compound  symmetry  case  theory  remark  result  experimental value
face-centered cubic Rh  -  -  LDA  -  mean density of states in a window of roughly ±0.4 eV centred on EF 1.430 states/eV per atom  -
Cd2SnZn2Te5  Cm  neutral vacant Te site (VTe) (next to 2 Zn), 30-atom cell, from the pure elements  r2SCAN  -  E_form 0.83 eV  -
LaRhGeO  P4/nmm  -  MACE-MPA-0 (machine-learned potential)  -  second-order elastic constant C44 35.44 GPa; Hill-averaged Poisson ratio 0.309; polycrystalline longitudinal sound velocity 4.783 km/s; polycrystalline shear wave velocity 2.516 km/s; Debye temperature from elastic constants 317.9 K  -
Zr3FeN  Cmcm  -  PBEsol  without LO-TO splitting  maximum zone-center phonon frequency (no LO-TO splitting) 488 1/cm  -
Ti6AlAs2  P31m  neutral vacant Ti site (VTi) (11-fold site), 27-atom cell  r2SCAN-L  doubtful: a label or description may not fit the structure that was computed  mean density of states in a window of roughly ±0.4 eV centred on EF 0.829 states/eV per atom  -
Sr2NiAuN  P4/mmm  neutral H interstitial, 30-atom cell, from the pure elements  r2SCAN  -  E_form 0.03 eV  -
cubic CrN  -  -  HSE06  not the ground state  mean density of states in a window of roughly ±0.4 eV centred on EF 0.043 states/eV per atom; near-EF spin polarization 84.14 %; maximum local spin moment 2.680 μ_B  ordered moment 2.4 μB (for Cr, in the orthorhombic phase below the Néel point, by neutron diffraction)
BaMnP2Se8  P-3  (10-10)-oriented surface, 15.8 Å film  r2SCAN+rVV10  -  net magnetization 0.25 Bohr magnetons per atom  -
PbSn4SeTe4  I4/mmm  (100)-oriented surface, 4.4 Å film  HSE06  -  electron affinity χ 3.47 eV  -
Mg2ZnTe3  Cc  (010)-oriented surface, 20.1 Å film  PBEsol  -  surface energy σ 0.34 J m⁻²  -
Hg3STe2  I-4m2  -  PBEsol  -  K0 47 GPa  -
alpha-Ge3N4  -  Zn at the Ge position (ZnGe) (site 1 of 2), 1 in 12  MACE-MPA-0 (machine-learned potential)  -  substitution energy E_sub 2.64 eV  -
Ca2AgAuAs2  -  slab model of the (11-20) surface, about 9 Å thick  r2SCAN  -  calculated direct band gap 0.649 eV  -
SrSiV2O8  P-3  (10-10)-oriented surface, 9.2 Å film  WC  -  electron affinity χ 5.55 eV  -
BaNiSb  P213  (110)-oriented surface, 9.7 Å film  MS0  doubtful: it includes the strain energy of another functional's geometry  surface energy σ 0.63 J m⁻²  -
WTiSiGe3  C2  neutral Si-on-Ge antisite (SiGe) (next to 7 Ge, 2 Si, 2 Ti and 3 W), 36-atom cell  HISS  -  mean density of states in a window of roughly ±0.4 eV centred on EF 0.246 states/eV per atom  -
HPbOI  C2/m  2D form, 3 layers  r2SCAN+rVV10  -  energy of cleavage 0.48 J m⁻²  -
BaSnPbTe3  C2/m  -  BLYP  doubtful: it includes the strain energy of another functional's geometry  E_f -0.90 eV atom⁻¹  -
EuCd2Sb2  P-3m1  -  LDA  -  net magnetization 1.39 Bohr magnetons per atom  saturation moment per atom 1.39 μB (trigonal layered, CaAl2Si2 type, single crystal, 1.8 K, SQUID magnetization)
Ga2Al6N7P  P3m1  Mg at the Al position (MgAl) (site 6 of 6), 1 in 18  r2SCAN  -  length of lattice vector a 3.198 Å; c 20.89 Å; average nearest-neighbor distance at the 4-coordinate dopant site 2.071 Å; volumetric strain based on volume per atom 0.049 %  -
SrLa4Te5  I4/mmm  neutral vacant Te site (VTe) (next to 2 La and 4 Sr), 30-atom cell, from the pure elements  PET-OMat-S (machine-learned potential)  -  E_form 3.93 eV  -
TiNbVIr  F-43m  (110)-oriented surface, 8.7 Å film  HSE06  -  calculated energy band gap 0.00 eV  -
CaYCu2Ga4  Amm2  (110) surface, 7.1 Å film  PBEsol  -  E_vac − EF 3.21 eV  -
Ca3IrAl3Si2  P-62m  (10-10)-oriented surface, 11.8 Å film  rev-vdW-DF2  -  mean density of states in a window of roughly ±0.2 eV centred on EF 0.607 states/eV per atom  -
MgPrPtIn3  Pmma  -  MACE-MPA-0 (machine-learned potential)  -  Hill shear modulus 28.45 GPa; Young's modulus (Voigt–Reuss–Hill average) 74.95 GPa; maximum zone-centre phonon frequency ω_max of the modelled cell 319.5 1/cm; Hill-averaged Poisson ratio 0.318; polycrystalline longitudinal sound velocity 3.576 km/s; polycrystalline shear wave velocity 1.849 km/s  -
NbRh  P4/mmm  (101) surface, 6.8 Å film  HSE06  doubtful: it includes the strain energy of another functional's geometry  surface energy σ 2.49 J m⁻²  -
Ca2LaCu4Ga2  C2/m  neutral vacant Ca site (VCa), 27-atom cell  vdW-DF  -  mean density of states in a window of roughly ±0.4 eV centred on EF 0.586 states/eV per atom  -
MgRhCuSn  F-43m  (110)-oriented surface, 6.7 Å film  BEEF-vdW  -  calculated energy band gap 0.00 eV  -
Ga2PAs  P-4m2  neutral Ga-on-As antisite (GaAs), 32-atom cell, from the pure elements  r2SCAN  doubtful  E_form 2.18 eV  -
LiHZnCO4  Pmn21  S at the O position (SO) (site 3 of 4), 1 in 16  DD-RSH-CAM  -  calculated widest band gap in the vicinity of the Fermi level 7.457 eV; calculated occupied-unoccupied gap 7.457 eV  -
NiNbP2  P63/mmc  (10-10) surface, 11.6 Å film  r2SCAN+rVV10  -  surface energy σ 2.18 J m⁻²  -
C54 RuAl2  -  -  PBEsol+DMFT  -  largest persistent d-electron local moment in the paramagnet 0.019 μ_B; largest unscreened (instantaneous) d-shell local moment 1.404 μ_B  -